DFT results

Calculations on the Na interstitial in alpha-aluminum oxide (R-3c, #167) (in the growth regime where the defect forms most readily) with r2SCAN with HSE06 band edges (remark: further charges may be stable) yield a formation energy with Fermi level in mid gap of 3.58 eV.
With r2SCAN+rVV10, we obtain for Mo2SeS3 (P-6m2, #187) a computed band gap of 0.87 eV. In the lab, Mo2SeS3 (alloy, P63/mmc) shows an optical gap of 1.79 eV (1 layer, photoluminescence).
Calculations on a missing Ga atom in GaGeO3 (P-31m, #162) with r2SCAN with HSE06 band edges yield a unpaired electrons (charge -2) of 1 and a unpaired electrons (charge -3) of 0.00.
With r2SCAN with HSE06 band edges, we obtain for Co on the Sc site in wolframite-type scandium tantalate a transition level above valence band (+3/+2) of 0.66 eV, a transition level below conduction band (+3/+2) of 5.14 eV, a transition level above valence band (+2/+1) of 0.96 eV, a transition level below conduction band (+2/+1) of 4.84 eV, a transition level above valence band (+1/0) of 1.43 eV and a transition level below conduction band (+1/0) of 4.38 eV.
Calculations on rubidium chloride (RbCl5) (Cm, #8) with r2SCAN+rVV10 yield a computed least direct gap of 2.52 eV.
With hybrid DFT (HSE06), we obtain for niobium vanadium sulfide (NbVS4) (Pm, #6) a computed layer band gap of 1.27 eV.
With r2SCAN+U, we obtain for the (001) surface of Rb2CrF5 (Pnma) (ending in Rb over F) an outer atoms move out from slab middle (Rb) of -0.13 Å.
Calculations on a (110)-oriented intermetallic La2Pd2In surface (P4/mbm, #127) (Pd termination above La2Pd2) with DFT (r2SCAN) yield a work function of 3.81 eV.
With DFT (r2SCAN), we obtain for a (100)-oriented intermetallic NdCu4Al8 surface (I4/mmm, #139) (a half-occupied layer of Al termination above Al and 4 Cu) a work function of 4.51 eV.
Calculations on Be on Al's site in Mg2Al4Si5O18 (Cccm) (site 8k at 0.25 0.25 0.25) with hybrid DFT (HSE06) (remark: further charges may be stable) yield a transition level above valence band (0/-1) of 1.10 eV and a transition level below conduction band (0/-1) of 5.62 eV.
Calculations on a neutral missing Se atom in SrZn(SeO3)2 (P2_1/c, #14) (lattice site 4e, (x, y, z) = (0.47, 0.5, 0.72), at the Se-rich chemical potential) with DFT (r2SCAN) (remark: ends as another defect, in which one O atom has moved into the empty site) yield a change of net moment of 0.0 μB.
With DFT (r2SCAN), we obtain for a (100)-oriented intermetallic Pt2GaSn surface (P2_1/m, #11) (2 Pt termination above Sn) a work function of 4.72 eV.
Calculations on the (210) surface plane of lanthanum copper oxide (La5Cu5O13) (P4/m, #83) (O termination above LaCuO2) with DFT (r2SCAN) yield a work function of 5.15 eV.
Calculations on Zn on Si's site in Si2ON2 (Cmc21) with r2SCAN with HSE06 band edges yield a transition level above valence band (-1/-2) of 2.58 eV and a transition level below conduction band (-1/-2) of 4.03 eV.
Calculations on a Sr self-interstitial in strontium calcium fluoride (SrCaF4) (R-3m, #166) with hybrid DFT (HSE06) (remark: further charges may be stable) yield a transition level above valence band (+2/+1) of 8.08 eV, a transition level below conduction band (+2/+1) of 0.96 eV, a transition level above valence band (+1/0) of 8.51 eV and a transition level below conduction band (+1/0) of 0.53 eV.
Calculations on the (110) surface of V4Co5Sb5 (I-4) (ending in half a plane of Sb over Co) with DFT (r2SCAN) yield a surface energy of 1.74 J/m2.